First-principles data

Calculations on cubic inverse perovskite Ca3GeO with SCAN0 yield a computed smallest direct gap of 1.370 eV. As measured, Ca3GeO (Imma) has a band gap of 0.8 eV (powder, diffuse reflectance). Calculations on wurtzite-stannite Cu2CdSiS4 with GW (G₀W₀@r2SCAN) (remark: doubtful: the differences between the cells may be largely numerical noise or rounding) yield a computed smallest direct gap of 1.918 eV. Measurements on Cu2CdSiS4 (Pmn21) find a band gap of 2.45 eV (orthorhombic). With r2SCAN, we obtain for HfSi3C4 (P-4m2) a computed smallest direct gap of 1.217 eV. Calculations on CaSnS2 (P4/mmm) (-3% biaxial strain in the (001) plane) with B3LYP (remark: doubtful) yield a computed smallest direct gap of 0.884 eV. Calculations on ScGaO3 (R32) with r2SCAN+D3(BJ)-ATM yield a computed smallest direct gap of 4.700 eV. With revTPSS, we obtain for TlAsF6 (R-3) (under biaxial strain of +3% in the (11-20) plane, other dimensions fixed) a computed smallest direct gap of 5.364 eV. With M06, we obtain for AgZnAsO4 (I-4) a computed smallest direct gap of 4.152 eV. With r2SCAN+D3(BJ), we obtain for Ca2AuAs (R3m) a computed smallest direct gap of 0.693 eV. Calculations on Cs2CdZnF6 (Fm-3m) with GW (G₀W₀@PBE) yield a computed smallest direct gap of 6.275 eV. With HSE06+D3(BJ), we obtain for P2S3 (Pnma) a computed smallest direct gap of 1.326 eV and a hole mass (harmonic mean over directions) of 0.530 m_e. With PBEsol0, we obtain for LiRbK2OI2 (I4mm) a computed smallest direct gap of 3.676 eV. With RS-DDH, we obtain for hafnon (HfSiO4) (+2% (100) biaxial strain) a computed smallest direct gap of 8.324 eV.